DFT results

Formula; Space group; Case; Theory; Remark; Result; experimental value
chalcopyrite CdSiAs2; I-42d, no. 122; -; HSE06; of the electrons alone, at long wavelengths; "refractive index 3.26; birefringence Δn 0.0171"; -
MnSiO3 clinopyroxene; -; -; HSE06+D3, Reuss's bound, as under hydrostatic pressure; "D3 may have made this false; near a switch in D3"; compression modulus 88 GPa; bulk modulus = 102 GPa (clinopyroxene P21/c)
wurtzite-derived Zn2PN3; -; -; r2SCAN; -; average volume per atom 10 Å³ per atom; -
tausonite (SrTiO3); -; -; HSE06+D3; -; calculated electronic band gap 3.4 eV; band gap = 3.3 eV (perovskite)
β1-Ni3Si; -; -; r2SCAN+D3; -; "isotropic shear modulus 123 GPa; effective isotropic Young modulus Y 318 GPa; isotropic Poisson's ratio 0.289; C11 364 GPa; C12 195 GPa; C13 195 GPa"; Young's modulus = 139.3 GPa
LiI; Fm-3m; -; r2SCAN; -; formation energy from the elements -1.4 eV atom⁻¹; formation enthalpy = -271.1 kJ/mol (NaCl type, 298 K)
chalcopyrite AgAlS2; -; single point on the r2SCAN geometry; G0W0 from r2SCAN, plus r2SCAN's shift by spin-orbit coupling; -; calculated electronic band gap 3.4 eV; band gap = 3.13 eV (chalcopyrite)
roquesite (CuInS2); -; -; LDA; -; formation energy from the elements -0.5 eV atom⁻¹; formation enthalpy = -222 kJ/mol (give or take 0.034, from 902 to 1,110 K, by Knudsen-cell mass spectrometry)
In4Te3; Pnnm, no. 58; -; LAK; it relaxed far from the starting structure; average volume per atom 38 Å³ per atom; volume = 31.62 Å³/atom (diffraction)
D0a NbNi3; -; -; r2SCANh; -; "a-axis length 4.203 Å; lattice constant b 5.038 Å; c-axis length 4.498 Å"; a = 4.25, b = 5.11, c = 4.54 Å (diffraction, on the paper's own axes)
TbInO3; P6_3cm, no. 185; -; optB86b-vdW; 4f levels left out; calculated minimum direct band gap 2.22 eV; -
MgFe2O4; Imma, no. 74; -; revPBE+D3; D3 may have made this false; magnetization M 0.0 Bohr magnetons per atom; MgFe2O4 (spinel, Fd-3m): saturation moment per atom = 0.157 μB (0 K)
hexagonal perovskite Ba5Nb4O15; -; -; PBE; of the electrons alone, at long wavelengths; "refractive index 2.23; birefringence Δn 0.144"; -
InTe-II; -; -; HSE06+D3; the same as without the splitting, since it is a metal in HSE06+D3; highest Γ-point phonon frequency including LO-TO splitting 96.5 cm^-1; -
NaTl-type LiIn; -; -; MS2; -; formation energy from the elements -0.3 eV atom⁻¹; -
scheelite-type BaWO4; -; -; RPBE; of the electrons alone, at long wavelengths; "refractive index 1.79; birefringence Δn 0.00636"; refractive index = 1.84